Simulation summary

Calculations on Mo2Re (Fmmm) (+2% biaxial strain in the (001) plane) with DFT (PBEsol) yield a volume of 15.4 A^3/atom.
Calculations on ordered InAs₀.₅Sb₀.₅ (No. 156) with optB88-vdW yield a volume of 33.4 A^3/atom.
With DFT (PBEsol), we obtain for cubic AlP a volume of 20.5 A^3/atom.
With GFN1-xTB (tight binding), we obtain for ordered Ga₀.₂Al₀.₈P (No. 44) (pressurized to 1.5 GPa) a volume of 21.2 A^3/atom.
Calculations on TiTaN₂ (No. 156) ((0001) biaxial strain, ε = +1.6%) with PET-MAD-S 1.6 (machine-learned potential) yield a volume of 12.6 A^3/atom.
Calculations on MgCdHf₂O₆ (No. 146) with DFT (PBE) yield a volume of 12.5 A^3/atom.
Calculations on GeC (P3m1) (-4.5% biaxial strain in the (0001) plane) with DFT (r2SCAN) yield a volume of 11.0 A^3/atom.
Calculations on WMo3S8 (Imm2) (-3% uniaxial strain along [001]) with r2SCAN+D3(BJ) yield a volume of 17.6 A^3/atom.
With CHGNet 0.3.0 (machine-learned potential), we obtain for tetragonal Nb₅Ge₃ ((110) biaxial strain, ε = -1.5%) a volume of 16.9 A^3/atom.
With PET-OMat-S+D3(BJ) (machine-learned potential), we obtain for CdCl2-type NiCl₂ (pressurized to 3 GPa) a volume of 17.7 A^3/atom. Experimentally, NiCl2 (R-3m) at ambient pressure has a volume of 20.31 Å³/atom (diffraction).
With EAM (force field), we obtain for TaNiAl₂ (No. 119) (+1% axial strain in the [110] direction) (remark: doubtful: it relaxed to a cell whose proportions differ from the given one's by over 8%) a volume of 15.2 A^3/atom.
Calculations on Rb₄CuBiBr₃ (No. 187) with DFT (PBE) yield a volume of 48.8 A^3/atom.
Calculations on La₂Ni₃Ga₉ (No. 63) with DFT (PBE) yield a volume of 17.3 A^3/atom.
With MACE-MPA-0 (machine-learned potential), we obtain for MgSc₂GeO₆ (No. 14) a volume of 10.3 A^3/atom.
With DFT (r2SCAN), we obtain for InGa₂P₃ (No. 119) a volume of 22.0 A^3/atom.
Calculations on ordered NiP₀.₅As₀.₅ (No. 187) with DFT (PBEsol) yield a volume of 13.0 A^3/atom.
With DFT (PBEsol), we obtain for Au3In2Sn (C2/m) a volume of 20.9 A^3/atom.
Calculations on SnPb3Se4 (Cmmm) (-0.75% biaxial strain in the (001) plane) with GFN1-xTB (tight binding) yield a volume of 24.7 A^3/atom.
Calculations on HfTaTi₂Si₄ (No. 25) (pressurized to 9 GPa) with DFT (PBE) yield a volume of 14.8 A^3/atom.
Calculations on LuNi2B2C (I4/mmm) (at 6 GPa) with MACE-MPA-0 (machine-learned potential) yield a volume of 10.2 A^3/atom.
With PET-OMat-S (machine-learned potential), we obtain for Zr2Ni (I4/mcm) (-1.2% biaxial strain in the (001) plane) a volume of 18.3 A^3/atom. Experimentally, unstrained Zr2Ni (I4/mcm) has a volume of 18.32 Å³/atom (diffraction).
With DFT (PBEsol), we obtain for rock-salt SnTe ((0001) biaxial strain, ε = +1.5%) a volume of 31.6 A^3/atom. When unstrained SnTe (Fm-3m) is measured, the volume is 31.55 Å³/atom (diffraction).
Calculations on Ti₇Cu₃Al₄ (No. 99) with EAM (force field) yield a volume of 16.2 A^3/atom.
Calculations on SrAs₂O₆ (No. 162) (pressurized to 8 GPa) with DFT-LDA yield a volume of 11.5 A^3/atom.
With DFT (PBEsol), we obtain for HfZrTi₂O₈ (No. 21) a volume of 12.7 A^3/atom.
With DFT (PBE), we obtain for W a volume of 16.1 A^3/atom. As measured, it has a volume of 15.85 Å³/atom (298 K, diffraction).
Calculations on Pb2ZrTiO6 (I4mm) with DFT-LDA yield a volume of 12.9 A^3/atom.
Calculations on sinoite (Si₂N₂O) ((010) biaxial strain, ε = -1%) with DFT (r2SCAN) yield a volume of 11.7 A^3/atom. As measured, unstrained Si2N2O (Cmc21) has a volume of 11.70 Å³/atom (diffraction).
With PET-OMat-S (machine-learned potential), we obtain for LaPb₂ (No. 191) a volume of 32.4 A^3/atom.
With DFT (PBEsol), we obtain for LuIn₂Si (No. 123) a volume of 21.0 A^3/atom.
Calculations on cubic SrHfO₃ (No. 221) with DFT (PBE) yield a volume of 14.2 A^3/atom.
With DFT (PBEsol), we obtain for Zr3Ta3Mo2Si4 (Amm2) a volume of 16.4 A^3/atom.